Calculated properties

Q: What does DFT (PBE) give for TiWNa2S4 (space group P3m1) (at 1 GPa)?
A: The average volume per atom is 18.8 Å^3/atom.

Q: What does DFT (PBEsol) give for Al2 Co1 Ir1 (space group Fm-3m, cubic) (+2% strain applied along the [111] axis)?
A: The average volume per atom is 12.6 Å^3/atom.

Task: estimate the SevenNet-0 (machine-learned potential) result for Al1 O6 Sc3 (space group R3, rhombohedral).
Answer: average volume per atom 11.1 Å^3/atom

Q: What does DFT (PBEsol) give for Hg1 S2 Sn1 (space group P4/mmm, tetragonal)?
A: The average volume per atom is 21.8 Å^3/atom.

Task: estimate the rVV10 result for ordered Ge$_{0.25}$Sn$_{0.75}$O (space group P4mm, tetragonal).
Answer: average volume per atom 17.8 Å^3/atom

Task: estimate the SevenNet-l3i5 (machine-learned potential) result for Al3 Lu1 O6 (space group R3, rhombohedral).
Answer: average volume per atom 9.7 Å^3/atom

Q: What does TPSS give for C3 Si1 (space group P-4m2, tetragonal)?
A: The average volume per atom is 8.1 Å^3/atom.

Q: What does PBE+D3(BJ) give for S4 Se2 Zr3 (space group P-1, triclinic) (ε$_{biax}$ = +1% in the (001) plane)?
A: The average volume per atom is 23.0 Å^3/atom.

Q: What does DFT (PBE) give for rutile niobium dioxide?
A: The average volume per atom is 12.3 Å^3/atom.
Experiment gives NbO2 (I41/a) a volume of 11.69 Å³/atom (diffraction).

Task: estimate the Tersoff (force field) result for ordered Si$_{0.5}$Ge$_{0.5}$ (space group Imm2, orthorhombic) (ε$_{biax}$ = +1% in the (010) plane).
Answer: average volume per atom 21.6 Å^3/atom

Q: What does MACE-MPA-0 (machine-learned potential) give for B2 Co1 Ni1 (space group P4/mmm, tetragonal)?
A: The average volume per atom is 7.7 Å^3/atom.

Task: estimate the DFT (PBE) result for InGaZnO$_{4}$ (IGZO) (space group R3m, rhombohedral) (+0.8% strain applied along the [11-20] axis).
Answer: average volume per atom 12.2 Å^3/atom

Task: estimate the DFT (PBE) result for Au4 Cr3 Cu6 (space group P6$_{3}$/mmc, hexagonal).
Answer: average volume per atom 14.3 Å^3/atom

Task: estimate the SevenNet-l3i5 (machine-learned potential) result for Ca2 Fe1 Nb1 O6 (space group P4/mmm, tetragonal).
Answer: average volume per atom 12.7 Å^3/atom

Task: estimate the rigid-ion Morse (force field) result for Ba1 O6 Sr1 Zr2 (space group P4/mmm, tetragonal) (ε$_{biax}$ = +2% in the (001) plane).
Answer: average volume per atom 15.1 Å^3/atom

Q: What does PET-OMat-S (machine-learned potential) give for C2 Nb1 V1 (space group P-6m2, hexagonal) (ε$_{biax}$ = -3% in the (0001) plane)?
A: The average volume per atom is 9.9 Å^3/atom.

Task: estimate the PET-MAD-S 1.6 (machine-learned potential) result for SiC (space group P3m1).
Answer: average volume per atom 10.4 Å^3/atom
Experiment gives SiC (24-layer polytype, R3m) a volume of 10.37 Å³/atom (diffraction).

Q: What does DFT (PBE) give for Cd1 In1 O4 Sc1 (space group R3m, rhombohedral)?
A: The average volume per atom is 14.2 Å^3/atom.

Q: What does PET-OMat-S (machine-learned potential) give for ordered Sn$_{0.75}$Si$_{0.25}$C (space group P-43m, cubic) (ε$_{biax}$ = +0.5% in the (001) plane)?
A: The average volume per atom is 14.8 Å^3/atom.

Task: estimate the PET-OMAD-S (machine-learned potential) result for Bi1 Mg14 Si1 (space group Amm2, orthorhombic) (ε$_{biax}$ = -0.75% in the (001) plane).
Answer: average volume per atom 22.1 Å^3/atom

Q: What does DFT (PBEsol) give for ordered Mg$_{0.5}$Cd$_{0.5}$Se (space group R3m, rhombohedral)?
A: The average volume per atom is 27.2 Å^3/atom.

Q: What does SevenNet-l3i5 (machine-learned potential) give for Ag2 Ga2 S3 Se1 (space group P1, triclinic) (ε$_{biax}$ = -1.2% in the (001) plane)?
A: The average volume per atom is 23.0 Å^3/atom.

Q: What does PBE+U give for Mn1 Ni1 O6 Ti2 (space group R3, rhombohedral)?
A: The average volume per atom is 10.8 Å^3/atom.

Task: estimate the PET-OMat-S (machine-learned potential) result for As8 Ge3 K4 Na4 Si1 (space group C2, monoclinic) (ε$_{biax}$ = -2.4% in the (001) plane).
Answer: average volume per atom 28.3 Å^3/atom

Q: What does MACE-MPA-0 (machine-learned potential) give for zircon-type scandium phosphate (space group I4$_{1}$/amd, tetragonal)?
A: The average volume per atom is 10.9 Å^3/atom.
Experiment gives ScPO4 (I41/amd) a volume of 10.43 Å³/atom (diffraction).

Task: estimate the PET-OMat-S (machine-learned potential) result for Ge3 Hf3 N8 (space group P-6, hexagonal) (ε$_{biax}$ = +1% in the (0001) plane).
Answer: average volume per atom 15.1 Å^3/atom

Q: What does MACE-MPA-0 (machine-learned potential) give for Co1 Hf1 Pd1 Si2 (space group I-4m2, tetragonal)?
A: The average volume per atom is 14.5 Å^3/atom.

Q: What does rVV10 give for WMoTe4 (space group P-6m2)?
A: The average volume per atom is 26.6 Å^3/atom.

Task: estimate the optB88-vdW result for S1 Se1 Zr1 (space group P3m1, trigonal).
Answer: average volume per atom 24.4 Å^3/atom

Task: estimate the MEAM (force field) result for Pd4 Y3 (space group R-3, rhombohedral).
Answer: average volume per atom 20.3 Å^3/atom

Q: What does PET-MAD-S 1.6 (machine-learned potential) give for rock-salt TiN (space group Fm-3m) (-1% biaxial strain in the (110) plane)?
A: The average volume per atom is 9.4 Å^3/atom.
When unstrained TiN (Fm-3m) is measured, the volume is 9.51 Å³/atom (diffraction).

Task: estimate the PBE+D3(BJ) result for Ba1 C1 Ge1 O1 (space group P3m1, trigonal).
Answer: average volume per atom 17.7 Å^3/atom